Simulation summary

When Zr3Co2PdAl3 (P31m, No. 157) is calculated with LDA, the density of states within about 0.4 eV of the Fermi level is 0.601 states/eV per atom. We ran r²SCAN on a neutral O interstitial in SrRh2O6 (P-31m, No. 162) (27-atom cell) and found that its largest spin moment on one atom is 0.960 μB. We ran PBEsol on a neutral Sn vacancy (4-fold site) in SnSi3C (Cm) (30-atom cell) and found that its density of states within about 0.4 eV of the Fermi level is 0.216 states/eV per atom. We ran HSE06 on a neutral Zr antisite on the Ga site in Zr4GaSnC2 (P-6m2, No. 187) (32-atom cell) and found that its density of states within about 0.4 eV of the Fermi level is 0.355 states/eV per atom. We ran PBEsol on a Ti atom occupying a Nb lattice site (site 3 of 5) in TaNb12Sb3 (Pmmm, No. 47) (8.33% Ti) and found that its density of states within about 0.4 eV of the Fermi level is 0.839 states/eV per atom. We ran HSE06 on Hf substituting for Zr (site 2 of 2) in ZrMoN2 (R-3) (1 in 12) and found that its substitution energy is 0.00 eV. We ran PBEsol+SOC on a Hg atom occupying a Li lattice site (next to 6 Cl) in Li4Cl3Br (Pm-3m, No. 221) (1 in 16) and found that its net spin moment of the cell is 0.999 μB, its largest spin moment on one atom is 0.396 μB and its largest orbital moment on one atom, in size is 0.001 μB. We ran r2SCAN+SOC on a Pb atom occupying a Ge lattice site (site 2 of 3) in LaYRh2Ge4 (C2/m, No. 12) (1 in 16) (remark: doubtful: it includes the strain energy of another functional's geometry) and found that its substitution energy is 1.00 eV. When the (11-20) facet of RbSnInCl6 (P312, No. 149) (3.5 Å film) is calculated with optB88-vdW, the ionization potential is 6.85 eV. When MnCr2TeO8 (Cmmm, No. 65) is calculated with PBEsol (remark: not the ground state), the lattice constant a is 6.327 Å, the lattice constant b is 6.386 Å and the lattice constant c is 5.972 Å. We ran AM05 on TiV3In2 (Amm2, No. 38) (remark: doubtful: it includes the strain energy of another functional's geometry) and found that its formation energy is 0.01 eV per atom. As measured, undoped HfSe2 (CdI2-type layered hexagonal, P-3m1) has a band gap of 1.22 eV (single crystal, 300 K, optical absorption). We ran r2SCAN+D3(BJ) on an I atom occupying a Se lattice site in CdI2-type HfSe2 (1 in 18) and found that its computed widest gap near the Fermi level is 0.895 eV and its computed gap between filled and empty levels is 0.000 eV. When Mg5La6Ag (Cmmm, No. 65) is calculated with HSE06, the computed band gap is 0.00 eV. When a Si atom occupying a N lattice site (6-fold site) in wurtsalt ZnZrN2 (1 in 18) is calculated with GW (G0W0@HSE06) (remark: doubtful), the computed widest gap near the Fermi level is 1.042 eV. When Hf substituting for Sc in Heusler ScCu2Ga (Fm-3m) (1 in 8) is calculated with HSE06, the density of states within about 0.4 eV of the Fermi level is 0.229 states/eV per atom. We ran r2SCAN+rVV10 on the (110) facet of PbZrF6 (Cmme, No. 67) (6.2 Å film) and found that its computed smallest direct gap is 5.938 eV.